r²SCAN gives CdAsP in I212121 a lattice constant a of 4.599 Å, a lattice parameter b of 7.624 Å, a cell parameter along the c axis of 8.172 Å, a density of 5.060 g/cm3 and a mean nearest-neighbor separation of 2.426 Å. Measurements on CdH2O2 (Cm) find b = 10.223 Å (X-ray diffraction, on the paper's own axes). Measurements on unstrained CdH2O2 (γ, monoclinic Im, Cm) find a density of 4.81 g/cm³ (powder, directly measured density, not X-ray). r²SCAN gives γ-CdH2O2 (+3% biaxial strain in the (001) plane) a lattice constant a of 6.773 Å, a lattice parameter b of 10.53 Å, a cell parameter along the c axis of 3.401 Å, a density of 4.778 g/cm3, a mean nearest-neighbor separation of 1.231 Å and a distance from cadmium to the closest atom in its first coordination shell of 2.266 Å. r²SCAN gives Ni2PdPtSi2 in #99 (-1.6% uniaxial strain along [001]) a lattice constant a of 3.564 Å, a cell parameter along the c axis of 5.924 Å, a density of 10.48 g/cm3, a mean nearest-neighbor separation of 2.304 Å, a distance from platinum to the closest atom in its first coordination shell of 2.349 Å and a longest Pt bond length in the first coordination shell of 2.999 Å. r²SCAN predicts that OV2 in #164 has a lattice constant a of 2.675 Å, a cell parameter along the c axis of 5.030 Å, a density of 6.280 g/cm3 and a mean nearest-neighbor separation of 2.072 Å. r²SCAN predicts that ZrAg5 in P4/mmm (remark: doubtful: the k-mesh, or the interpolation on it, may be too coarse) has a lattice constant a of 2.966 Å and a cell parameter along the c axis of 12.33 Å. Measurements on unstrained MgSe (rock salt, Fm-3m) find a density of 4.2 g/cm³. r²SCAN gives MgSe in #160 (+3% uniaxial strain along [1-100]) a lattice constant a of 4.299 Å, a cell parameter along the c axis of 30.50 Å, a density of 3.231 g/cm3, a mean nearest-neighbor separation of 2.580 Å, a distance from selenium to the closest atom in its first coordination shell of 2.579 Å and a longest Se bond length in the first coordination shell of 2.599 Å. HSE gives PbCd3S4 in Cm (+2% biaxial strain in the (100) plane) a lattice constant a of 15.21 Å, a lattice parameter b of 4.344 Å, a cell parameter along the c axis of 7.118 Å, a density of 5.103 g/cm3, a mean nearest-neighbor separation of 2.580 Å and a distance from cadmium to the closest atom in its first coordination shell of 2.529 Å. r²SCAN gives Hf3Al2B4 in R32 a lattice constant a of 5.992 Å, a cell parameter along the c axis of 10.77 Å, a density of 9.414 g/cm3, a mean nearest-neighbor separation of 2.105 Å, a distance from boron to the closest atom in its first coordination shell of 1.784 Å and a longest B bond length in the first coordination shell of 1.784 Å.